Computed values

* FeIr₇ (Fm3̄m): mBEEF (remark: not the ground state) spin polarisation near the Fermi level 2.85 %, largest spin moment on one atom 3.415 μB
* ErFe₂Si₂ (I4/mmm), under biaxial strain of -2% in the (001) plane: HSE06 spin polarisation near the Fermi level 9.80 %, largest spin moment on one atom 2.990 μB
* NbMoSe₂Te₂ (P3m1): r²SCAN+rVV10 spin polarisation near the Fermi level -49.24 %, largest spin moment on one atom 0.552 μB
* InCrO2 (R-3m): PBEsol (remark: doubtful) spin polarisation near the Fermi level 64.45 %
* TiFeCoSi (F4̄3m), +1.5% biaxial strain in (001), no Poisson relaxation: LDA (remark: doubtful: the smearing may have much effect on the result) spin polarisation near the Fermi level 67.14 %, largest spin moment on one atom 0.549 μB
* DyWO₄ (Cmmm): PBEsol spin polarisation near the Fermi level -99.55 %, largest spin moment on one atom 4.720 μB
* K₂BiRuO₆ (Fm3̄m): r²SCAN spin polarisation near the Fermi level 86.61 %
* Ti₄CuHg₃ (I4/mmm): HSE06 spin polarisation near the Fermi level 5.76 %, highest zone-centre vibration of the computed cell 247.3 cm⁻¹, largest spin moment on one atom 1.025 μB
* MnAl (P4/mmm), external pressure of 15 GPa: rVV10 spin polarisation near the Fermi level -82.88 %, largest spin moment on one atom 1.748 μB; vs observed: MnAl (τ, P4/mmm) at ambient pressure: ordered moment = 1.94 μB (for Mn)
* Re₃Se₄Te₂ (P3̄m1): HSE06 (remark: doubtful) spin polarisation near the Fermi level -13.35 %, largest spin moment on one atom 2.103 μB
* Ti₂Zn (P6₃/mmc), same cell size and shape as Ti₂Al: r²SCAN spin polarisation near the Fermi level 10.62 %, largest spin moment on one atom 1.143 μB
* Nb₃Ru₆Mn₂Fe (Immm): PBEsol spin polarisation near the Fermi level 28.01 %, shear modulus (Hill average) 99.56 GPa, Young's modulus (Hill average) 262.8 GPa, highest zone-centre vibration of the computed cell 255.0 cm⁻¹, largest spin moment on one atom 3.428 μB, energy of mixing from NbRu2Fe and NbRu2Mn in the Fm-3m structure 0.573 meV/atom
* Sc₄LiCu (Cmmm): SCAN+rVV10 (remark: doubtful: a missing or small moment may come from starting with too little spin, or none) spin polarisation near the Fermi level -3.61 %, largest spin moment on one atom 0.090 μB
* VFeSb (P6₃/mmc), -3% uniaxial deformation along [11̄00]: HISS (remark: doubtful) spin polarisation near the Fermi level -4.74 %, largest spin moment on one atom 2.471 μB
* Au₂CrO₂ (P3̄m1), under biaxial strain of -1% in the (0001) plane: LDA spin polarisation near the Fermi level 85.18 %, largest spin moment on one atom 2.470 μB
* Fe₃Mo₃Ge₂ (R32): PBEsol spin polarisation near the Fermi level 1.73 %, shear modulus (Hill average) 68.54 GPa, Young's modulus (Hill average) 184.8 GPa, highest zone-centre vibration of the computed cell 287.5 cm⁻¹, largest spin moment on one atom 1.179 μB, Poisson's ratio (Hill average) 0.348
* MgNiPtZn (F4̄3m), same cell size and shape as MgIrPtZn: r²SCAN spin polarisation near the Fermi level 13.42 %, largest spin moment on one atom 0.382 μB
* VZn3 (P63/mmc): TPSS (remark: doubtful) spin polarisation near the Fermi level 5.20 %
* V₅Fe₂Ru (Cmmm): r²SCAN (remark: doubtful) spin polarisation near the Fermi level 14.24 %, largest spin moment on one atom 2.289 μB
* HfNb₂MoO₆ (R3): PBEsol spin polarisation near the Fermi level -25.63 %
* TaMoS3Te (P3m1), -2% biaxial strain in the (0001) plane: r²SCAN+D3(BJ) spin polarisation near the Fermi level -65.55 %, mean in-plane stress, positive in tension -3.818 GPa
* AuNiIn (F4̄3m), same cell size and shape as AuAgIn: r²SCAN (remark: doubtful) spin polarisation near the Fermi level -40.88 %
* Mn₂CoSn (F4̄3m), under biaxial strain of +1% in the (111) plane: optB88-vdW (remark: doubtful: the run may have ended in a false, metastable or unconverged electronic or spin state) spin polarisation near the Fermi level -59.84 %, largest spin moment on one atom 3.342 μB
* EuInAlGe2 (P3m1): WC spin polarisation near the Fermi level 80.03 %, largest spin moment on one atom 6.699 μB
* Ti3Cu (Fm-3m), on the lattice of Ti3Ir: r²SCAN-L spin polarisation near the Fermi level -9.20 %, largest spin moment on one atom 1.224 μB
* Rh₃NiGa₂ (P3̄m1), [0001]–[112̄0] shear strain: +0.75%: r²SCAN (remark: doubtful: two programs disagree under PBEsol) spin polarisation near the Fermi level -60.97 %
* Na₂TiCrTe₄ (P2/m): r²SCAN spin polarisation near the Fermi level 99.97 %, largest spin moment on one atom 3.445 μB
* MoSi5Sn6 (P3m1): PBEsol spin polarisation near the Fermi level 13.58 %
* gamma′-Ni₃Al (Pm3̄m), under biaxial strain of +2.4% in the (110) plane: WC (remark: doubtful: the smearing may have much effect on the result) spin polarisation near the Fermi level -36.48 %, largest spin moment on one atom 0.243 μB; vs observed: unstrained Ni3Al (cubic Cu3Au type (L1_2), Pm-3m): ordered moment = 0.075 μB (for Ni, magnetisation)
* HfNi5 (F-43m): rMS-RPBEl spin polarisation near the Fermi level -40.22 %, largest spin moment on one atom 0.589 μB
* TiCoGe (P6̄2m), under biaxial strain of +3.6% in the (0001) plane: PBEsol spin polarisation near the Fermi level 2.90 %, largest spin moment on one atom 0.481 μB, energy relative to the unstrained cell 18.83 meV/atom, mean in-plane stress, positive in tension 6.012 GPa
* Pt6AuMn (Fm-3m): SCAN (remark: not the ground state) spin polarisation near the Fermi level -11.89 %, largest spin moment on one atom 4.122 μB